Relaxed structures from a DFT study of La on Ga's site in ZnInGaO4 (R3m)

They can include metastable forms and reference structures, such as a clean host or a free molecule. Learned potentials proposed many of the starting structures, and made any amorphous part.

A periodic cell (Ga8In9LaO36Zn9, charge +2), relaxed in r2SCAN with forces of up to 0.22 eV/Å left:
63
Lattice="-4.966 -8.6013 0 4.966 -8.6013 0 -1.6553 -4.7785 8.5883" pbc="T T T"
Zn -0.044 -11.452 0.004
Zn 1.477 -8.548 0.034
Zn -3.303 -5.83 0
Zn -1.679 -14.304 0.069
Zn -4.897 -8.624 0.083
O 1.669 -12.46 0.234
O -0.034 -15.295 0.51
O -1.622 -6.766 0.548
O -1.694 -12.397 0.557
O -3.274 -9.605 0.608
O -0.092 -9.531 0.575
O 1.632 -6.689 0.566
O 0.065 -3.961 0.553
O 3.603 -10.113 0.702
O 3.924 -10.744 2.051
O 1.733 -8.645 2.336
O 0.026 -17.056 2.425
O 1.684 -14.422 2.435
Ga 0.018 -15.197 2.535
O -1.664 -14.32 2.48
Ga -1.635 -12.415 2.531
La 1.983 -12.189 2.532
O -0.095 -11.391 2.461
Ga -3.342 -9.561 2.533
Ga -0.056 -9.526 2.531
Ga -1.649 -6.74 2.505
Ga 1.648 -6.683 2.515
Ga 0.194 -3.867 2.451
O -3.244 -11.473 2.619
O 0 -5.755 2.552
O -1.688 -8.615 2.664
Ga 3.398 -9.165 2.926
O -0.28 -3.742 4.312
O -3.322 -15.36 4.437
O -1.705 -6.629 4.45
O -0.039 -15.294 4.494
O -1.629 -12.45 4.497
O 0.074 -9.568 4.46
O -3.461 -9.549 4.45
O -1.728 -18.2 4.656
O 1.628 -12.406 4.747
In -1.672 -8.614 5.348
In -3.377 -11.477 5.409
In -1.691 -14.344 5.534
In -0.061 -5.728 5.455
In 1.613 -14.347 5.61
In -0.045 -17.203 5.699
In -0.056 -11.469 5.662
In 1.577 -8.576 5.692
In 3.245 -11.501 5.868
O -3.412 -13.363 6.498
O -1.743 -10.48 6.536
O -3.272 -7.678 6.483
O -1.716 -16.205 6.632
O -4.949 -10.58 6.616
O -0.108 -7.618 6.574
O -0.046 -13.439 6.72
O 1.564 -10.466 6.713
O -1.664 -4.861 6.722
Zn -3.188 -8.02 8.305
Zn -3.373 -13.405 8.461
Zn -1.667 -10.612 8.479
Zn -0.001 -7.644 8.511

A periodic cell (Ga24In25LaO100Zn25, charge +2), relaxed in r2SCAN:
175
Lattice="-8.2766 -4.7785 8.5883 0 9.557 8.5883 -8.2766 4.7785 -8.5883" pbc="T T T"
Ga -9.922 3.823 -6.059
Ga -6.622 3.846 -6.076
O -8.278 4.784 -6.075
Ga -8.263 6.688 -6.061
O -9.94 3.816 -4.117
O -6.636 3.799 -4.139
O -8.28 6.697 -4.111
In -4.941 4.766 -3.164
In -9.941 1.906 -3.058
In -6.621 1.906 -3.066
In -8.297 4.762 -3.07
In -6.615 7.65 -3.078
In -13.243 1.909 -3.023
In -3.297 1.912 -3.035
In -11.598 4.77 -3.034
In -9.933 7.64 -3.047
In -8.27 10.512 -3.02
O -6.588 5.711 -2.129
O -8.273 2.821 -2.024
O -11.583 2.865 -1.976
O -4.967 2.878 -2.01
O -9.947 5.749 -2.009
O -8.254 8.575 -1.923
Zn -6.5 5.362 -0.3
Zn -8.291 2.746 -0.051
Zn -4.916 2.737 -0.068
Zn -9.979 5.73 -0.052
Zn -9.955 0.001 0.017
Zn -14.887 2.865 -0.01
Zn -11.59 2.869 -0.009
Zn -8.468 8.716 -0.019
O -8.261 4.725 0.24
O -11.599 4.775 0.549
O -8.276 10.559 0.548
O -13.24 1.907 0.562
O -9.954 1.9 0.555
O -6.582 1.891 0.554
O -3.269 1.888 0.567
O -4.889 4.65 0.558
O -9.976 7.659 0.55
O -6.33 7.112 0.674
O -6.076 6.456 2.027
O -8.201 8.596 2.341
Ga -8.281 -0.959 2.544
Ga -4.949 -0.976 2.536
Ga -11.579 -0.935 2.523
O -9.932 -0.003 2.52
O -6.601 -0.046 2.521
O -3.301 -0.017 2.503
Ga -6.59 1.836 2.532
Ga -13.226 1.925 2.517
Ga -9.934 1.892 2.543
Ga -3.281 1.885 2.529
O -8.249 2.713 2.478
O -14.889 2.865 2.528
O -11.568 2.879 2.506
O -1.64 2.859 2.513
Ga -4.738 4.734 2.459
Ga -14.882 4.767 2.533
Ga -11.62 4.781 2.539
Ga -1.57 4.754 2.528
La -7.994 4.953 2.516
O -13.253 5.727 2.538
O -10.058 5.823 2.49
Ga -13.24 7.633 2.541
Ga -9.981 7.693 2.54
Ga -3.303 7.651 2.546
O -11.605 8.625 2.546
O -4.916 8.75 2.453
Ga -11.586 10.52 2.532
Ga -8.283 10.556 2.517
Ga -4.934 10.627 2.53
O -9.932 11.47 2.522
O -6.62 11.484 2.5
O -13.235 0.011 2.55
O -4.942 2.841 2.55
O -3.189 5.731 2.584
Ga -6.537 8.045 2.91
O -5.18 4.881 4.321
O -11.557 -0.971 4.469
O -8.274 -0.965 4.483
O -4.958 -0.97 4.479
O -13.213 1.947 4.464
O -9.926 1.922 4.503
O -6.641 1.906 4.488
O -3.311 1.909 4.469
O -14.901 4.778 4.499
O -11.584 4.776 4.516
O -1.625 4.76 4.497
O -13.244 7.634 4.487
O -9.866 7.664 4.483
O -3.381 7.67 4.479
O -8.262 10.434 4.452
O -11.589 10.522 4.477
O -4.971 10.493 4.495
O -6.649 7.621 4.658
O -8.27 4.795 4.75
In -4.985 2.855 5.486
In -3.325 5.74 5.47
In -14.897 8.604 5.548
In -11.597 8.609 5.527
In -1.644 8.602 5.542
In -8.27 -2.872 5.562
In -9.923 -0.006 5.554
In -6.615 -0.016 5.552
In -11.59 2.865 5.573
In -13.249 5.726 5.572
In -8.288 2.835 5.655
In -9.965 5.739 5.654
In -8.319 8.624 5.705
In -4.938 8.626 5.704
In -6.639 5.717 5.837
O -3.366 3.858 6.538
O -9.927 -1.916 6.614
O -6.619 -1.918 6.615
O -11.607 0.935 6.598
O -8.272 0.925 6.637
O -4.967 0.961 6.597
O -14.904 6.695 6.612
O -11.601 6.718 6.623
O -1.681 6.683 6.583
O -13.245 9.554 6.603
O -9.978 9.58 6.636
O -3.272 9.568 6.642
O -13.275 3.802 6.677
O -9.974 3.795 6.683
O -6.564 3.759 6.677
O -8.317 6.729 6.727
O -4.923 6.666 6.656
O -6.619 9.579 6.656
Zn -11.529 0.936 8.536
Zn -3.363 3.836 8.522
Zn -1.676 6.718 8.545
Zn -8.266 -4.77 8.575
Zn -9.9 -1.924 8.576
Zn -8.249 0.933 8.597
Zn -4.965 0.948 8.557
Zn -13.141 3.844 8.624
Zn -9.923 3.806 8.636
Zn -6.606 3.784 8.649
Zn -14.883 6.729 8.567
Zn -11.579 6.712 8.589
Zn -4.945 6.671 8.643
Zn -6.618 9.526 8.622
Zn -3.276 9.537 8.611
Zn -13.239 9.57 8.562
Zn -8.295 6.688 8.689
O -8.256 -2.869 9.149
O -6.616 5.716 9.142
O -3.28 5.715 9.147
O -13.246 5.757 9.127
O -14.885 8.622 9.148
O -4.944 8.59 9.144
O -1.628 8.59 9.15
O -9.911 -0.016 9.151
O -6.601 -0.01 9.152
O -11.576 2.81 9.195
O -8.275 2.845 9.165
O -4.938 2.846 9.167
O -9.962 5.716 9.173
O -11.606 8.609 9.154
O -8.29 8.618 9.168
O -8.238 0.951 11.109
Ga -8.269 2.86 11.13
O -9.928 3.815 11.119
O -6.614 3.815 11.094
Ga -9.929 5.728 11.134
Ga -6.617 5.725 11.124
O -11.562 6.722 11.107
O -8.273 6.682 11.079
O -4.961 6.678 11.074
O -8.278 2.861 13.07
O -9.931 5.729 13.07
O -6.62 5.735 13.062
O -8.274 4.772 15.199

A periodic cell (Ga8In9LaO36Zn9, charge +2), relaxed in HSE06 with forces of up to 0.30 eV/Å left:
63
Lattice="-4.966 -8.6013 0 4.966 -8.6013 0 -1.6553 -4.7785 8.5883" pbc="T T T"
Zn 1.458 -8.532 0.008
Zn -1.666 -14.314 0.056
Zn -4.878 -8.62 0.064
O 1.664 -12.475 0.244
O -0.028 -15.314 0.525
O -1.63 -6.756 0.542
O -1.678 -12.409 0.558
O -3.281 -9.596 0.614
O -0.066 -9.546 0.58
O 1.648 -6.694 0.573
O 0.04 -3.945 0.574
O 3.58 -10.095 0.682
O 3.806 -10.721 1.984
O 1.719 -8.618 2.376
O 0.018 -17.075 2.47
Ga 0.017 -15.218 2.546
O 1.685 -14.451 2.456
O -1.654 -14.319 2.499
Ga -1.642 -12.416 2.534
La 1.946 -12.225 2.525
O -0.105 -11.388 2.488
Ga -3.329 -9.56 2.542
Ga -0.052 -9.529 2.541
Ga -1.644 -6.747 2.51
Ga 1.654 -6.678 2.528
O 0.004 -5.764 2.527
Ga 0.187 -3.874 2.465
O -3.253 -11.477 2.572
O -1.677 -8.613 2.616
Ga 3.374 -9.176 2.92
O -0.271 -3.747 4.309
O -3.326 -15.335 4.454
O -0.032 -15.285 4.506
O -1.651 -12.434 4.508
O -3.416 -9.563 4.455
O 0.061 -9.555 4.473
O -1.685 -6.646 4.462
O -1.718 -18.19 4.657
O 1.627 -12.406 4.752
In -3.361 -11.469 5.448
In -1.661 -8.613 5.384
In -1.689 -14.335 5.526
In -0.059 -5.732 5.473
In 1.62 -14.352 5.6
In -0.032 -17.201 5.659
In -0.055 -11.463 5.657
In 1.582 -8.572 5.682
In 3.249 -11.498 5.838
O -3.409 -13.361 6.508
O -3.276 -7.682 6.474
O -1.704 -16.206 6.606
O -4.955 -10.571 6.592
O -1.724 -10.481 6.557
O -0.089 -7.62 6.587
O -0.044 -13.427 6.694
O 1.578 -10.467 6.694
O -1.663 -4.852 6.698
Zn -3.206 -8.007 8.301
Zn -3.357 -13.405 8.488
Zn -1.659 -10.602 8.513
Zn 0.003 -7.652 8.533
Zn -1.7 -16.239 8.559
Zn -4.97 -10.616 8.57

A periodic cell (Ga8In9LaO36Zn9, charge +2), relaxed in DD-RSH-CAM with forces of up to 0.23 eV/Å left:
63
Lattice="-4.966 -8.6013 0 4.966 -8.6013 0 -1.6553 -4.7785 8.5883" pbc="T T T"
Zn 1.45 -8.524 0
Zn -1.666 -14.314 0.058
Zn -4.867 -8.62 0.064
O 1.659 -12.476 0.248
O -0.028 -15.317 0.536
O -1.676 -12.411 0.566
O -3.279 -9.591 0.623
O -0.06 -9.544 0.586
O -1.627 -6.753 0.55
O 1.65 -6.694 0.578
O 0.031 -3.935 0.584
O 3.576 -10.093 0.699
O 3.759 -10.735 1.984
O 1.714 -8.607 2.394
O 0.014 -17.09 2.481
Ga 0.014 -15.235 2.544
O 1.685 -14.474 2.456
O -1.652 -14.321 2.498
Ga -1.65 -12.415 2.535
La 1.924 -12.243 2.535
O -0.121 -11.379 2.49
Ga -3.323 -9.561 2.546
Ga -0.051 -9.524 2.543
Ga -1.639 -6.751 2.513
Ga 1.654 -6.676 2.53
O 0.006 -5.763 2.518
Ga 0.186 -3.875 2.469
O -3.257 -11.475 2.557
O -1.673 -8.614 2.608
Ga 3.367 -9.189 2.914
O -0.256 -3.755 4.309
O -3.327 -15.327 4.454
O -0.032 -15.283 4.501
O -1.655 -12.433 4.502
O -3.4 -9.568 4.453
O 0.058 -9.552 4.474
O -1.675 -6.651 4.461
O -1.713 -18.181 4.653
O 1.629 -12.409 4.765
In -1.657 -8.611 5.395
In -1.689 -14.332 5.519
In -3.353 -11.466 5.46
In -0.055 -5.734 5.479
In -0.026 -17.202 5.642
In 1.624 -14.358 5.595
In -0.054 -11.459 5.653
In 1.586 -8.574 5.672
In 3.256 -11.493 5.818
O -3.407 -13.359 6.504
O -3.279 -7.681 6.463
O -1.701 -16.205 6.589
O -4.954 -10.571 6.582
O -1.716 -10.482 6.555
O -0.08 -7.622 6.584
O -0.046 -13.424 6.677
O 1.587 -10.468 6.685
O -1.662 -4.847 6.689
Zn -3.216 -7.988 8.303
Zn -1.706 -16.236 8.549
Zn -3.353 -13.402 8.499
Zn -1.658 -10.588 8.529
Zn 0.002 -7.653 8.546
Zn -4.966 -10.617 8.568
